Calculated properties

* Hf2Zr2S5Se3 [P3m1]: revM06 calculated largest eigenvalue gap in the neighborhood of the Fermi level 2.923 eV, calculated occupied-unoccupied gap 2.923 eV
* Pb3CdSn2S6 [P-1], neutral Pb vacancy (site 2 of 2), 36-atom cell: AM05 calculated largest eigenvalue gap in the neighborhood of the Fermi level 0.231 eV, calculated occupied-unoccupied gap 0.231 eV
* Ge1 Na2 S3 [P21/c]: HISS calculated largest eigenvalue gap in the neighborhood of the Fermi level 4.313 eV, calculated occupied-unoccupied gap 4.313 eV
* Ga1 In3 S2 Se2 [P3m1], point defect Ga_Se[0] (site 2 of 4), supercell size: 48 atoms: HSE06+D3(BJ) calculated largest eigenvalue gap in the neighborhood of the Fermi level 0.837 eV, calculated occupied-unoccupied gap 0.000 eV
* In1 N8 Sc5 Y2 [P4/mmm]: hybrid DFT (HSE06) calculated largest eigenvalue gap in the neighborhood of the Fermi level 1.191 eV, calculated occupied-unoccupied gap 1.191 eV
* Sb2S3 [P-1], Ge substituting for Sb (site 3 of 4), 1 in 16: HSE06+D3(BJ) (remark: doubtful: a missing or small moment may come from starting with too little spin, or none) calculated largest eigenvalue gap in the neighborhood of the Fermi level 2.107 eV, calculated occupied-unoccupied gap 0.000 eV [experiment: undoped Sb2S3 (antimonite, Pnma): band gap 1.7 eV]
* Hg1 Na2 Se2 [I4/mmm], point defect Cd_Na, 1/10 substitution: DFT (r2SCAN) calculated largest eigenvalue gap in the neighborhood of the Fermi level 0.785 eV, calculated occupied-unoccupied gap 0.000 eV
* tetragonal SrTiO3 [I4/mcm], Mo substituting for Ti, 1 in 8: DFT (r2SCAN) calculated largest eigenvalue gap in the neighborhood of the Fermi level 1.680 eV, calculated occupied-unoccupied gap 0.000 eV [experiment: SrTiO3 (perovskite, I4/mcm): band gap 3.25 eV (single crystal, 8 K, time-gated photoluminescence)]
* BaSi7P10 [P1], Se substituting for P (site 4 of 10), 10% Se: TPSS calculated largest eigenvalue gap in the neighborhood of the Fermi level 0.719 eV, calculated occupied-unoccupied gap 0.000 eV
* NiAs-type MgTe, point defect Ru_Mg, 1/24 substitution: DD-r2SCANH calculated largest eigenvalue gap in the neighborhood of the Fermi level 2.119 eV, calculated occupied-unoccupied gap 2.119 eV [experiment: undoped MgTe (phase not stated): band gap 3.49 eV]
* titanite-type CaGe2O5 [C2/c], point defect As_Ge (6-fold site), 25% As substitution: mBJ calculated largest eigenvalue gap in the neighborhood of the Fermi level 2.891 eV, calculated occupied-unoccupied gap 0.000 eV
* Ba1 Cu2 O2 [I41/amd]: hybrid DFT (HSE06) calculated largest eigenvalue gap in the neighborhood of the Fermi level 2.610 eV, calculated occupied-unoccupied gap 2.610 eV
* B20 RuGe, point defect Be_Ru, 25% Be substitution: hybrid DFT (HSE06) calculated largest eigenvalue gap in the neighborhood of the Fermi level 0.381 eV, calculated occupied-unoccupied gap 0.381 eV [experiment: undoped RuGe (B20 cubic, P213): band gap 0.15 eV (ceramic, electrical resistivity)]
* zinc-blende CdSe: DFT (r2SCAN) calculated largest eigenvalue gap in the neighborhood of the Fermi level 1.038 eV, calculated occupied-unoccupied gap 1.038 eV [experiment: band gap 1.7 eV (sphalerite, 300 K, direct)]
* MgGa2SnO6 [R3], neutral Sn-on-Ga antisite (site 1 of 2), 40-atom cell: DFT (r2SCAN) calculated largest eigenvalue gap in the neighborhood of the Fermi level 3.088 eV, calculated occupied-unoccupied gap 0.000 eV
* alpha-TeO2 [P41212], Ag substituting for Te, 1 in 16: hybrid DFT (HSE06) calculated largest eigenvalue gap in the neighborhood of the Fermi level 1.861 eV, calculated occupied-unoccupied gap 0.839 eV, M_tot per cell 1 Bohr magnetons, highest spin magnetic moment among all atomic sites 0.269 Bohr magnetons [experiment: undoped TeO2 (α, P41212): optical gap 3.75 eV]